* W2MoGeSi5 (space group P1), Al-for-Ge substitution (Al_Ge), sublattice concentration 1/4: DFT-PBEsol density of states within about 0.4 eV of the Fermi energy 0.164 states/eV per atom
* Cu3Ir (space group Pm-3m): DFT-PBEsol compression modulus 217 GPa
* SnTiSiO6 (space group P1): rigid-ion Morse (force field) (remark: doubtful: it relaxed to a cell whose proportions differ from the given one's by over 8%) transverse elastic wave velocity in the polycrystal 2.033 km/s, Debye temperature ΘD from the average sound velocity 256.1 K
* InGaPSb (space group P3m1), (11-20) surface, 6.3 Å film: DFT-r2SCAN calculated minimum direct band gap 1.308 eV
* ordered Al0.75In0.25P (space group P-43m), neutral missing In atom (v_In), 32 atoms per supercell: rev-vdW-DF2 (remark: doubtful: the moment doesn't fit the electron count, so bands are partly filled on this k-mesh) calculated widest gap in the density of states around EF 1.308 eV, calculated highest occupied to lowest unoccupied eigenvalue gap 0.000 eV
* CaMgF4 (space group Cmmm), Li-for-Mg substitution (Li_Mg), sublattice concentration 1/4: PBE+D3(BJ) (remark: doubtful: it includes the strain energy of another functional's geometry) substitution energy E_sub 5.33 eV
* (100) tetragonal rutile vanadium(IV) oxide surface, 4.5 Å thick layer: DFT-PBEsol density of states within about 0.2 eV of the Fermi energy 0.398 states/eV per atom, spin polarization near the Fermi level 98.09 %, maximum spin magnetic moment on a single atom 1.001 Bohr magnetons
* chalcopyrite AISe (space group I-42d), neutral In on the Ag site (In_Ag), 32 atoms per supercell: DFT-r2SCAN mean outward displacement of first-shell atoms from the defect site 0.207 Å, maximum host-atom displacement 0.217 Å
* WC-type molybdenum monophosphide: DFT-PBEsol calculated band gap 0.00 eV; vs experiment: band gap = 0 eV (a metal, no gap)
* (100) ordered W0.5Mo0.5N surface (space group Imm2), 7.1 Å thick layer: DFT-PBEsol density of states within about 0.2 eV of the Fermi energy 0.640 states/eV per atom
* beta-gallium monosulfide, ultrathin sheet, 3 layers thick: r2SCAN+D3(BJ) VBM depth below vacuum 6.08 eV; vs experiment: GaS (P63/mmc): ionisation energy = 6.5 eV (ultraviolet photoemission in ultrahigh vacuum)
* Hf3S4Se2 (space group Cm), sheet, 1 layer: DFT-PBE calculated band gap 0.75 eV
* Ti2Pt2GeSi (space group R3m), neutral Pt vacancy (next to 3 Ge, 1 Si and 4 Ti), 24-atom cell: DFT-PBE calculated widest gap in the density of states around EF 0.784 eV, calculated highest occupied to lowest unoccupied eigenvalue gap 0.784 eV
* ordered MoSe1.5Te0.5 (space group Pmc2_1), ultrathin sheet, 1 layer thick: HSE06@PBE (remark: doubtful) VBM depth below vacuum 5.02 eV
* (11-20) CaCu2ZrSn2 surface (space group R3m), 6.7 Å thick layer: DFT-PBE average nearest-neighbor distance 2.692 Å, film thickness t from the outermost nuclear positions 4.936 Å, minimum interatomic distance 2.615 Å
* Cs2TiCl6 (space group Fm-3m): DFT-PBEsol E_f -1.94 eV/atom; vs experiment: formation enthalpy = -1797 kJ/mol